First-principles data

- langasite-type La3Ga5SnO14(10-10), atoms: as cut: r2SCAN+rVV10 (remark: from the mean of two faces 0.6 eV apart) ionisation energy I at the semilocal level 6.62 eV, semilocal electron affinity χ = E_vac − E_C 2.52 eV
- CaV2O6 (C2/m): DFT-r2SCAN ΔE_f -2.8 eV atom⁻¹ [observed: formation enthalpy -2329.3 kJ/mol (single crystal, 298 K)]
- Y6NbO12 (R-3): DFT-r2SCAN equilibrium crystal shape (ECS) elongation 1.01, flatness of the equilibrium crystal shape 1, largest {hkl} Wulff area fraction 74 %, average surface energy γ_avg of the Wulff particle 0.88 J m-2, nanoparticle formation energy (size 5 nm) -3.508 eV atom⁻¹, equilibrium crystal shape (ECS) sphericity Ψ 0.85
- Cr5Si(100) (Cmmm), no spin: DFT-r2SCAN specific surface energy 3.1 J m-2
- hexagonal close-packed Mo: DFT-r2SCAN net spin moment 0.0 μ_B/atom
- MoS2 (P63/mmc): HSE06+D3 ΔE_f -1.0 eV atom⁻¹ [observed: formation enthalpy -276.1 kJ/mol (single crystal, 298 K)]
- double perovskite La2MgIrO6: DFT-r2SCAN (remark: the magnetic order is undecided) largest atom-resolved magnetic moment 0.47 Bohr magnetons, μ_0M 0.09 T, energy of the lowest non-ferromagnetic order relative to the ferromagnetic state 2 meV per magnetic atom [observed: ordered moment 0.6 μB (for Ir, new refinement of earlier neutron powder data)]
- MgB7 (Imma), Ru on B's site: the study of a defect (r2SCAN, against HSE06's band edges) defect formation energy at mid-gap under the most favorable growth conditions 4.19 eV
- Sr2MnO4 (I4/mmm): r2SCAN+U computed band-gap energy 1.2 eV
- alpha-BaZn2P2: DFT-HSE06 computed E_g (direct) 0.89 eV, computed band-gap energy (incl. SOC) 0.88 eV
- Rh3Sb2 (P-6m2): DFT-r2SCAN B_0 153 GPa
- BaZn2O3 (Immm): G0W0 with the Wannier-Mott model (from r2SCAN) (remark: with the binding by the Wannier-Mott model) lowest zero-momentum exciton energy E_X (G0W0/BSE) 3.94 eV